Calculated properties

r2SCAN meta-GGA run on NbSiC2 (space group P63mc), neutral O interstitial, 32-atom cell, from the pure elements finished: ΔE_f = -1.78 eV
DFT (PBE) run on calcium silicide (CaSi4) (space group Fmmm) (remark: doubtful) finished: lattice parameter along the a axis = 6.474 Å, b-axis lattice constant = 6.660 Å
DFT (PBEsol) run on SrCa2Ga3Ge3H3 (space group R3) finished: K_0 = 55 GPa
PBE+D3(BJ) run on HfTe2 (space group P-3m1) finished: cell volume per atom = 28.4 Å^3/atom
GW (G0W0@PBE) run on hexagonal trisodium antimonide finished: calculated band gap = 1.04 eV [experiment: band gap 1.1 eV (hexagonal, Na3As type, n-type)]
DFT (PBE) run on In3GaP3As (space group Pm) finished: calculated density = 4.691 g/cc, average distance from each atom to its closest neighbor = 2.502 Å, lattice parameter along the a axis = 7.230 Å, b-axis lattice constant = 4.171 Å, c-axis length = 7.245 Å, ∠(a, c) of the conventional cell = 109.5 degrees
HSE06@PBE run on Ge4Si (space group C2/m), (100) surface, 17.2 Å film, hydrogen-capped finished: VBM depth below vacuum = 4.73 eV
r2SCAN meta-GGA run on 4H-niobium(IV) selenide, atomically thin sheet, 2-layer slab finished: density of states within about 0.2 eV of the Fermi energy = 0.840 states/eV per atom
DFT (PBEsol) run on orthorhombic tungsten diphosphide, (100) facet, t_film = 9.5 Å finished: surface energy γ = 2.65 J/m^2
PBE+D3 run on wurtzite aluminum monophosphide (space group P63mc), (10-10) facet, t_film = 16.7 Å (remark: doubtful: it includes the strain energy of another functional's geometry) finished: surface energy γ = 1.00 J/m^2
HSEsol run on BiVP2Br2 (space group Pm), atomically thin sheet, layer count 1 (remark: doubtful: this k-mesh is coarse for a metal) finished: E_vac − E_F = 6.15 eV
PET-OMat-S (machine-learned potential) run on platinum palladium silicide (Pt3PdSi4) (space group Pmc21) finished: formation energy per atom = -0.63 eV per atom
DFT (PBEsol) run on scandium manganese nickel phosphide (ScMnNi2P2) (space group Pmc21) finished: cell volume per atom = 12.4 Å^3/atom
r2SCAN meta-GGA run on TaSTe (space group R3m), atomically thin sheet, 2-layer slab finished: calculated band gap = 0.00 eV
DFT (PBEsol) run on Hf2Zr2C3N (space group R-3m), B substituting for C (next to 3 Hf and 3 Zr), 1 in 12 finished: lattice parameter along the a axis = 3.271 Å, c-axis length = 32.04 Å, average nearest-neighbor distance at the 6-coordinate dopant site = 2.333 Å, ΔV/V (per-atom volumes) = 0.598 %
DFT-LDA run on nickel tin antimonide (Ni3Sn2Sb2) (space group C2/m) finished: lattice parameter along the a axis = 12.03 Å, b-axis lattice constant = 3.991 Å, c-axis length = 5.169 Å, calculated density = 9.011 g/cc, average distance from each atom to its closest neighbor = 2.531 Å, ∠(a, c) of the conventional cell = 102.6 degrees
DFT (PBEsol) run on ScTaC2 (space group R-3m), W substituting for Ta, 1 in 7 finished: lattice parameter along the a axis = 3.163 Å, c-axis length = 15.77 Å, average nearest-neighbor distance at the 6-coordinate dopant site = 2.179 Å, ΔV/V (per-atom volumes) = -0.740 %
HSE06@PBE run on rubidium germanium trichloride (RbGeCl3) (space group P21/m), (100) facet, t_film = 10.9 Å finished: calculated band gap = 4.72 eV [experiment: bulk RbGeCl3 (P21/m): optical gap 3.9 eV (powder, UV-visible absorption edge)]
r2SCAN meta-GGA run on vanadium(IV) selenide (VSe2) (space group P-3m1), atomically thin sheet, 4-layer slab (remark: not the ground state) finished: net spin moment = 0.34 μB per atom
HSE06 hybrid DFT run on ordered InP0.6As0.4 (space group Cm) finished: calculated max. energy gap near E_F = 0.969 eV, calculated energy of the lowest unoccupied state relative to the highest occupied state = 0.969 eV [experiment: InP0.6As0.4 (alloy, F-43m): band gap 0.93 eV (film, 4 K, photoluminescence)]
PBE0@PBE run on PbSnSSe (space group R3m), (11-20) surface, 6.4 Å film finished: electron affinity = 3.53 eV
PET-OMat-S (machine-learned potential) run on ordered Mg0.5Zn0.5O (space group Pmn21), neutral zinc vacancy, in-plane biaxial strain of +0.8%, (001) orientation (parent hexagonal {0001}), 32-atom simulation cell, elemental phases as reference finished: ΔE_f = 5.67 eV
DFT (PBEsol) run on WMoGeSi3 (space group Amm2) finished: formation energy per atom = -0.41 eV per atom
MACE-MPA-0 (machine-learned potential) run on Ti2CoAl3 intermetallic (space group P4mm) finished: K_0 = 133 GPa
DFT (PBEsol) run on Sc5InN6 (space group P-3m1), neutral Li interstitial, 36-atom cell, from the pure elements (remark: doubtful) finished: ΔE_f = 2.13 eV
Stillinger-Weber (force field) run on Cd5S3Te2 (space group I-4m2) finished: cell volume per atom = 28.2 Å^3/atom
DFT (PBEsol) run on K2PdBr3Cl (space group Amm2) finished: calculated density = 3.427 g/cc, average distance from each atom to its closest neighbor = 2.619 Å, lattice parameter along the a axis = 4.243 Å, b-axis lattice constant = 10.01 Å, c-axis length = 10.49 Å, average Br nearest-neighbor distance = 2.427 Å
DFT (PBEsol) run on rutile WO2 (space group P42/mnm) finished: density of states within about 0.2 eV of the Fermi energy = 0.260 states/eV per atom
PET-OMat-S+D3(BJ) (machine-learned potential) run on Sb4Se3Te3 (space group Pm), P substituting for Te (site 1 of 3), 1 in 12 finished: ΔE_sub = 0.82 eV
HSE06 hybrid DFT run on scandium indium oxide (ScInO3) (space group R-3), (0001) facet, t_film = 4.7 Å finished: calculated band gap = 3.64 eV
r2SCAN meta-GGA run on NbSeTe (space group P-3m1) (remark: doubtful: it includes the strain energy of another functional's geometry) finished: formation energy per atom = -0.73 eV per atom
DFT (PBE) run on Pt (space group Fm-3m) finished: density of states within about 0.2 eV of the Fermi energy = 1.761 states/eV per atom, Fermi-surface average of v_F = 4.371 10⁵ m/s